DFT results

Experiment gives BaF2 (Fm-3m) a smallest direct gap of 11.0 eV (far-UV reflectance). According to HSE06, BaF2 [P63/mmc] has a computed lowest direct bandgap of 8.17 eV.

In experiments on SrBr2 (P4/n), the density is 4216 kg/m³ (297 K) and the cohesive energy is 3.83 eV per atom (heats of formation). At the r2SCAN level, SrBr2 [Pnnm] shows a crystal density of 3.58 g/cc, an energy relative to competing phases of 27 meV per atom and a cohesive energy (E_coh) of 3.88 eV atom⁻¹.

At the r²SCAN+rVV10 level, K2RuF6 [C2/m] shows a formation energy from the elements of -2.63 eV atom⁻¹.

In experiments on CaC2 (I4/mmm), the formation enthalpy is -62.7 kJ/mol (298 K). At the r2SCAN level, CaC2 [P3121] shows a formation energy from the elements of -0.14 eV atom⁻¹.

At the r2SCAN level, thallium manganese selenide (TlMnSe2) [R-3m, rhombohedral] shows a volume of 23.9 Å3/atom.

At the r2SCAN level, magnesium iron oxide (MgFeO3) [R3, rhombohedral] shows a total magnetic moment per atom of 0.00 μB/atom.

In the lab, TbN (Fm-3m) shows a saturation moment per atom of 3.15 μB (0 K). According to r2SCAN, terbium nitride [Fm-3m, cubic] (remark: 4f moments left out) has a total magnetic moment per atom of 0.00 μB/atom.

In the lab, LiMn2O4 (spinel, Fd-3m) shows a density of 4.2 g/cm³. At the r²SCAN+U level, lithium manganese oxide [Imma, orthorhombic] shows a crystal density of 4.26 g/cc.

At the r2SCAN level, sodium orthotantalate [P2/c, monoclinic] shows a modulus of elasticity in shear of 52.5 GPa and a modulus of elasticity of 129 GPa.

According to r2SCAN, LiCuSi [Fmmm] has a crystal density of 4.10 g/cc, a cohesive energy (E_coh) of 3.57 eV atom⁻¹ and an electronic DOS g(E_F) of 0.209 per eV per atom.

According to r²SCAN+rVV10, Cs6PtSeI2 [P4mm] has a computed energy gap of 1.58 eV.

According to an optimally tuned hybrid with spin-orbit coupling, thallium hexafluorophosphate [Pa-3, cubic] has a computed energy gap of 9.99 eV.

In experiments on MnPdSb (F-43m), the volume is 20.16 Å³/atom (diffraction). At the r2SCAN level, MnPdSb [P4/nmm] shows a volume of 18.9 Å3/atom.

According to HSE06, Ba4Ac2GeTe5 [P-3m1] has a computed lowest direct bandgap of 0.68 eV.

According to PBE, calcium iridium silicide (Ca3Ir4Si4) [I-43m, cubic] has a total magnetic moment per atom of 0.00 μB/atom.

At the r²SCAN+rVV10 level, potassium barium arsenide (KBaAs) [P4/nmm, tetragonal] shows a formation energy from the elements of -0.96 eV atom⁻¹.

According to r2SCAN, Ni2In [P63/mmc] has a crystal density of 9.38 g/cc, an energy relative to competing phases of 175 meV per atom, a cohesive energy (E_coh) of 3.87 eV atom⁻¹ and an electronic DOS g(E_F) of 0.77 per eV per atom.

According to r2SCAN, sodium manganese nickel phosphide (Na3Mn2NiP3) [P4/nmm, tetragonal] has a volume of 17.8 Å3/atom.

According to PBE, NbIrGa [F-43m] has a total magnetic moment per atom of 0.00 μB/atom.

According to r2SCAN, AuBr [P42/ncm] has a clamped-ion permittivity ε_∞ computed with the r2SCAN functional of 5.54.

According to PBE, Th2C2Br [C2/m] has a volume of 21.1 Å3/atom.

According to PBEsol, PaPtTl intermetallic [F-43m, cubic] has a volume of 24.3 Å3/atom.

According to r²SCAN+U, Co(ClO2)(ClO4)Cl [P2_1/m, monoclinic] has a total magnetic moment per atom of 0.00 μB/atom.

At the PBE level, copper hafnium sulfide (Cu2HfS3) [P31m, trigonal] shows a formation energy from the elements of -0.87 eV atom⁻¹.

According to rev-vdW-DF2, La2GeI2 [P-3m1, trigonal] has a total magnetic moment per atom of 0.00 μB/atom.

According to r2SCAN, vanadium chromium hydride (VCrH4) [I4_1/amd, tetragonal] has a volume of 6.4 Å3/atom.

At the r2SCAN level, double perovskite barium magnesium tungstate [Fm-3m, cubic] shows an energy liberated on incorporation of CO2 of 1.47 eV per molecule and a first-step gravimetric CO2 capacity of 7.6 %.

At the r2SCAN level, Na3FeAgH6 [R-3m] shows a formation energy from the elements of -0.12 eV atom⁻¹.

According to r2SCAN, La2Fe2Ge2N [C2/m, monoclinic] has a volume of 19.0 Å3/atom.

When CeSiO4 (I41/amd) is measured, the bulk modulus is 171 GPa (zircon, powder, 300 K, high-pressure synchrotron XRD). According to r2SCAN, cerium(IV) silicate [I4_1/amd, tetragonal] has a bulk modulus K of 168 GPa.

At the r2SCAN level, YPdGa intermetallic [Pnma, orthorhombic] shows a total magnetic moment per atom of 0.00 μB/atom.

At the r²SCAN+rVV10 level, strontium aluminum telluride (SrAl2Te4) [I422, tetragonal] shows a crystal density of 4.68 g/cc, an energy relative to competing phases of 14 meV per atom and a cohesive energy (E_coh) of 3.76 eV atom⁻¹.